Calculated properties

Calculations on monoclinic MgPbSn₂Te₄ (P2/m, monoclinic) with PET-OMAD-S (machine-learned potential) (remark: without LO-TO splitting) yield a highest-frequency Γ mode without LO–TO splitting of 167 cm⁻¹.
Calculations on tetragonal VPd₇ (I4/mmm, tetragonal) with DFT-r2SCAN (remark: without LO-TO splitting) yield a highest-frequency Γ mode without LO–TO splitting of 228 cm⁻¹.
Measurements on ZnGeN2 (Pna21) find a highest zone-centre phonon of 785.9 cm⁻¹ (single crystal, polarized micro-Raman). With DFT-PBEsol, we obtain for chalcopyrite zinc germanium dinitride (remark: without LO-TO splitting) a highest-frequency Γ mode without LO–TO splitting of 743 cm⁻¹.
With PET-OMat-S+D3(BJ) (machine-learned potential), we obtain for HgZn2SSe2 (Imm2) (remark: without LO-TO splitting) a highest-frequency Γ mode without LO–TO splitting of 275 cm⁻¹.
With DFT-PBEsol, we obtain for stannite BeCu₂SnSe₄ (I4̄2m, tetragonal) (remark: without LO-TO splitting) a highest-frequency Γ mode without LO–TO splitting of 510 cm⁻¹.
With SevenNet-l3i5+D3(BJ) (machine-learned potential), we obtain for BaCaF2 (R-3m) (remark: without LO-TO splitting) a highest-frequency Γ mode without LO–TO splitting of 318 cm⁻¹.
With HSE06+D3, we obtain for trigonal As₂Se₃ (diarsenic triselenide) (P3̄m1, trigonal) (+0.8% equibiaxial strain in (0001)) (remark: without LO-TO splitting) a highest-frequency Γ mode without LO–TO splitting of 266 cm⁻¹.
With MACE-MPA-0 (machine-learned potential), we obtain for tetragonal ordered Mg₀.₄Hg₀.₄Zn₀.₂S (I4̄m2, tetragonal) (remark: without LO-TO splitting) a highest-frequency Γ mode without LO–TO splitting of 349 cm⁻¹.
Experimentally, GaTe (P63/mmc) has a highest zone-centre phonon of 287 cm⁻¹ (by Raman spectroscopy, on a film). With HSE06+D3, we obtain for hexagonal gallium monotelluride (P6₃/mmc, hexagonal) (under uniaxial strain of +2.4% in the [11̄00] direction, other dimensions fixed) (remark: without LO-TO splitting) a highest-frequency Γ mode without LO–TO splitting of 284 cm⁻¹.
With MACE-MPA-0 (machine-learned potential), we obtain for tetragonal Ag₂HgGeTe₄ (I4̄, tetragonal) (remark: without LO-TO splitting) a highest-frequency Γ mode without LO–TO splitting of 173 cm⁻¹.
Calculations on rhombohedral Pb₄GeSe₃Te₂ (R3m, rhombohedral) (lattice parameters set to Pb₄SnSe₃Te₂ values) with DFT-r2SCAN (remark: doubtful: the cells may differ in a second way, such as a distortion that only some of them made, so their differences needn't come from the stated change; without LO-TO splitting) yield a highest-frequency Γ mode without LO–TO splitting of 149 cm⁻¹.
With DFT-HSE06, we obtain for hexagonal Ni₂Si₃ (P6₃/mmc, hexagonal) (remark: without LO-TO splitting) a highest-frequency Γ mode without LO–TO splitting of 385 cm⁻¹.
Calculations on trigonal InGa₅P₃Sb₃ (P3m1, trigonal) with DFT-r2SCAN (remark: without LO-TO splitting) yield a highest-frequency Γ mode without LO–TO splitting of 357 cm⁻¹.
With DFT-PBEsol, we obtain for rhombohedral ordered Ga₀.₈Al₀.₂As (R3m, rhombohedral) (remark: without LO-TO splitting) a highest-frequency Γ mode without LO–TO splitting of 368 cm⁻¹.
In the lab, GaAs (F-43m) shows a highest zone-centre phonon of 267.5 cm⁻¹ (zone-centre TO phonon). Calculations on tetragonal GaAs (gallium monoarsenide) (P4₂/mnm, tetragonal) with DFT-r2SCAN (remark: without LO-TO splitting) yield a highest-frequency Γ mode without LO–TO splitting of 282 cm⁻¹.
Experiment gives unstrained GeTe (R3m) a highest zone-centre phonon of 123 cm⁻¹ (Raman). With DFT-PBEsol, we obtain for rhombohedral germanium(II) telluride (uniaxial [11̄00] strain of +1%) (remark: without LO-TO splitting) a highest-frequency Γ mode without LO–TO splitting of 119 cm⁻¹.
With HISS, we obtain for hexagonal TaCuNi (P6₃/mmc, hexagonal) (remark: without LO-TO splitting) a highest-frequency Γ mode without LO–TO splitting of 248 cm⁻¹.
Experimentally, Mg2GeO4 (Fd-3m) at ambient pressure has a highest zone-centre phonon of 777 cm⁻¹ (powder, Raman). With PET-OMat-S (machine-learned potential), we obtain for gamma-magnesium orthogermanate (under an applied pressure of 9 GPa) (remark: without LO-TO splitting) a highest-frequency Γ mode without LO–TO splitting of 761 cm⁻¹.
Calculations on monoclinic SrZnGa₂O₅ (C2, monoclinic) with r2SCAN+D4 (remark: without LO-TO splitting) yield a highest-frequency Γ mode without LO–TO splitting of 788 cm⁻¹.
Calculations on tetragonal ZnPbP₂ (I4̄2d, tetragonal) (+1% equibiaxial strain in (001)) with DFT-PBEsol (remark: without LO-TO splitting) yield a highest-frequency Γ mode without LO–TO splitting of 329 cm⁻¹.
Calculations on rhombohedral ordered SnSe₀.₅Te₀.₅ (R3̄m, rhombohedral) (lattice parameters set to Pb₂SeTe values) with DFT-r2SCAN (remark: without LO-TO splitting) yield a highest-frequency Γ mode without LO–TO splitting of 132 cm⁻¹.
With SOGGA, we obtain for Ta3Ni (Pm-3n) (remark: without LO-TO splitting) a highest-frequency Γ mode without LO–TO splitting of 277 cm⁻¹.
Calculations on rock-salt tantalum(II) oxide (lattice parameters set to TaC values) with DFT-PBEsol (remark: without LO-TO splitting) yield a highest-frequency Γ mode without LO–TO splitting of 162 cm⁻¹.
With PET-OMat-S+D3(BJ) (machine-learned potential), we obtain for monoclinic WMo₂S₄Te₂ (Cm, monoclinic) (remark: without LO-TO splitting) a highest-frequency Γ mode without LO–TO splitting of 431 cm⁻¹.
Calculations on monoclinic TaGaSCl₄ (C2, monoclinic) with rVV10 (remark: without LO-TO splitting) yield a highest-frequency Γ mode without LO–TO splitting of 470 cm⁻¹.
Calculations on cubic ScRhSe (F4̄3m, cubic) with optB88-vdW (remark: without LO-TO splitting) yield a highest-frequency Γ mode without LO–TO splitting of 216 cm⁻¹.
Calculations on tetragonal ordered Mg₀.₅Zn₁.₅LaAl₂ (P4̄m2, tetragonal) with DFT-PBEsol (remark: without LO-TO splitting) yield a highest-frequency Γ mode without LO–TO splitting of 335 cm⁻¹.
With DFT-r2SCAN, we obtain for orthorhombic K₂Na₂TiTe₄ (C222, orthorhombic) (+2% equibiaxial strain in (100)) (remark: without LO-TO splitting) a highest-frequency Γ mode without LO–TO splitting of 288 cm⁻¹.
Calculations on trigonal SrGeSO₆ (P312, trigonal) with SevenNet-l3i5 (machine-learned potential) (remark: without LO-TO splitting) yield a highest-frequency Γ mode without LO–TO splitting of 746 cm⁻¹.
Calculations on SeO2 (Fdd2) with DFT-PBEsol (remark: without LO-TO splitting) yield a highest-frequency Γ mode without LO–TO splitting of 805 cm⁻¹.
When ZnS (F-43m) is measured, the highest zone-centre phonon is 277.5 cm⁻¹ (16 K, Raman scattering). Calculations on hexagonal ZnS (zinc monosulfide) (P6₃mc, hexagonal) with DFT-PBEsol (remark: without LO-TO splitting) yield a highest-frequency Γ mode without LO–TO splitting of 339 cm⁻¹.
Calculations on orthorhombic TiAu₅ (Cmmm, orthorhombic) (under an applied pressure of 15 GPa) with DFT-PBEsol (remark: without LO-TO splitting) yield a highest-frequency Γ mode without LO–TO splitting of 242 cm⁻¹.